(100) orthorhombic NaDyTi2O6 surface (space group Pmn21) by r²SCAN → surface energy σ 1.31 J m-2
monoclinic Hf4HgCd2TlN2 (space group C2/m) by DFT-LDA → density 13.50 g cm⁻³, energy relative to the most stable decomposition products 5 meV/atom, DOS at the Fermi level 0.37 per eV per atom
PbTa2PS2 (space group P-6m2), (0001) surface, slab: large by r²SCAN → E_ads(O) from r2SCAN 1.07 eV
trigonal MnFe2Co3 (space group P-3m1) by r2SCAN, from the Fermi surface → average plasma frequency 4.37 eV
Co2TiSi (space group Fm-3m), no spin by r²SCAN → atomic volume 11.4 Å^3/atom
hexagonal Hf3ZrTi5 (space group P-62m) by DFT-LDA → rigidity modulus 59 GPa, Young modulus 152 GPa
(100) orthorhombic Cd16Zn16OTe31 surface (space group Cmm2) by r²SCAN → surface energy σ 0.26 J m-2
rhombohedral MgAs2N4 (space group R-3) by HSE → calculated minimum direct band gap 4.09 eV, calculated fundamental gap including spin–orbit effects 3.94 eV
orthorhombic zinc metasilicate (space group Cmme) by HSE → formation energy from the elements -2.37 eV per atom [observed: ZnSiO3 (phase not stated): formation enthalpy = -1260 kJ/mol (298 K)]
Ga4SeS3 (space group P63/mmc) by r2SCAN+rVV10 → density 4.21 g cm⁻³, energy relative to the most stable decomposition products 4 meV/atom, cohesive energy 3.75 eV per atom
trigonal Na2CoN (space group P-3m1) by r²SCAN → bulk modulus K 56 GPa
monoclinic CsGaSe2 (space group C2/c) by r²SCAN → density 4.28 g cm⁻³, energy relative to the most stable decomposition products 13 meV/atom, cohesive energy 3.31 eV per atom
LiPaO3 (space group Cmcm) by r2SCAN+rVV10 → density 8.37 g cm⁻³, energy relative to the most stable decomposition products -39 meV/atom, cohesive energy 6.86 eV per atom
Be2SiO4 (space group R-3) by HSE → calculated VBM–CBM gap 7.88 eV [observed: band gap = 8.5 eV (single crystal, 300 K, estimate from VUV reflection and luminescence excitation spectra)]
(0001) rhombohedral Pd4Sb surface (space group R-3m) by the study of adsorption in HSE06+D4 (starting from r2SCAN's structures) → hydrogen adsorption energy E_ads at the HSE06-D4 level -0.69 eV, sulfur adsorption energy E_ads at the HSE06-D4 level -0.59 eV, HSE06-D4 adsorption energy of H relative to that of S -0.09 eV
hexagonal W10Ge2C9 (space group P-6m2) by r²SCAN → density 14.68 g cm⁻³, energy relative to the most stable decomposition products 92 meV/atom, cohesive energy 7.49 eV per atom, DOS at the Fermi level 0.23 per eV per atom